First-principles data

Within r2SCAN, Ba6HfO8 (Fm-3m) (at 1 GPa) is found to have a mean atomic volume of 20.5 Å³ per atom.
Mo3W (No. 223) was studied in BLYP, where its mean atomic volume equals 16.8 Å³ per atom.
TiNbGaAl (No. 47) (+2% biaxial strain in the (100) plane) was studied in r2SCAN+SOC, where its mean atomic volume equals 16.2 Å³ per atom.
1T-hafnium diselenide was studied in MACE-MPA-0+D3(BJ) (machine-learned potential), where its mean atomic volume equals 23.9 Å³ per atom.
Within r2SCAN+rVV10, ZrTaSn2S4Se4 (C2/m) is found to have a mean atomic volume of 23.2 Å³ per atom.
C49 TiSi2 (Cmcm) (+1% biaxial strain in the (100) plane) was studied in AM05, where its mean atomic volume equals 14.0 Å³ per atom. Measurements on unstrained TiSi2 (Fddd) find a volume of 14.14 Å³/atom (diffraction).
NbTiN2 (No. 26) was studied in SevenNet-0 (machine-learned potential), where its mean atomic volume equals 10.5 Å³ per atom.
AlB3P4 (Cm) was studied in r2SCAN, where its mean atomic volume equals 13.8 Å³ per atom.
Within r2SCAN, CuScS2 (No. 122) is found to have a mean atomic volume of 20.9 Å³ per atom. When CuScS2 (P3m1) is measured, the volume is 18.40 Å³/atom (diffraction).
Within OFR2, GaAg3 (Pm-3m) is found to have a mean atomic volume of 16.5 Å³ per atom.
Within LDA, Ti3Si5 (No. 189) is found to have a mean atomic volume of 13.8 Å³ per atom.
Ca2SnS3 (No. 71) was studied in r2SCAN, where its mean atomic volume equals 23.8 Å³ per atom.
V2W (No. 139) was studied in r2SCAN, where its mean atomic volume equals 14.1 Å³ per atom.
Zn4SeS2Te (Cm) was studied in HISS, where its mean atomic volume equals 22.5 Å³ per atom.
Within LDA, Cd2SnHgS2Te2 (No. 8) is found to have a mean atomic volume of 29.5 Å³ per atom.
calcite calcium carbonate was studied in PBEsol, where its mean atomic volume equals 12.2 Å³ per atom. Measurements on CaCO3 (R-3c) find a volume of 12.23 Å³/atom (298 K, diffraction).
HfZrMo2 (No. 123) was studied in PBEsol, where its mean atomic volume equals 17.8 Å³ per atom.
MgGa2SiN4 (I-42m) (at 6 GPa) was studied in LDA, where its mean atomic volume equals 10.6 Å³ per atom.
Within LDA, PbCdSn2Se4 (No. 47) is found to have a mean atomic volume of 25.1 Å³ per atom.
Within PET-OMAD-S (machine-learned potential), Ag2AlBTe4 (I-4) is found to have a mean atomic volume of 26.8 Å³ per atom.
Ga2AlBAs4 (No. 160) was studied in PET-OMAD-S (machine-learned potential), where its mean atomic volume equals 20.4 Å³ per atom.
Within HSE06, ZrOSe (No. 129) is found to have a mean atomic volume of 14.8 Å³ per atom.
Within SevenNet-0 (machine-learned potential), CuPtF6 (No. 148) (+1% uniaxial strain along [0001]) is found to have a mean atomic volume of 13.0 Å³ per atom. When unstrained CuPtF6 (P-1) is measured, the volume is 12.28 Å³/atom (diffraction).
InAlGa2P4 (No. 38) was studied in GFN1-xTB (tight binding), where its mean atomic volume equals 22.9 Å³ per atom.
Within r2SCAN, Sc2InN (No. 12) is found to have a mean atomic volume of 17.1 Å³ per atom.
TaNbRu (No. 69) was studied in r2SCAN, where its mean atomic volume equals 17.2 Å³ per atom.
Within PBEsol, La4NAsSb2 (No. 10) is found to have a mean atomic volume of 27.9 Å³ per atom.
Co4Ni (I4/m) was studied in r2SCAN, where its mean atomic volume equals 10.7 Å³ per atom.
Within rVV10, Se2F (No. 12) is found to have a mean atomic volume of 19.6 Å³ per atom.
PdNi2Cd3 (No. 123) was studied in r2SCAN+rVV10, where its mean atomic volume equals 15.2 Å³ per atom.
Within GAM, Sc3MgGa2 (No. 123) is found to have a mean atomic volume of 20.1 Å³ per atom.
ScAgAl (No. 187) was studied in vdW-DF3-opt1, where its mean atomic volume equals 18.3 Å³ per atom.